First-principles data

* ordered Mg0.5Cd0.5 in Pmma, no. 51: DFT-r2SCAN energy of formation -0.10 eV/atom; vs expt.: formation enthalpy -16.7 kJ/mol for CdMg, or -0.0867 eV/atom (298 K)
* Ba2FeOsO6 in C2/m: r²SCAN+U calculated least direct gap 1.15 eV
* MnAlC2 in P63/mmc, no spin: DFT-r2SCAN shear modulus 183 GPa, Young's modulus 453 GPa
* TlCu3S2 in R-3m, no. 166: DFT-HSE06 energy of formation -0.32 eV/atom; vs expt.: TlCu3S2 (C2/m): formation enthalpy -159 kJ/mol (298 K, EMF)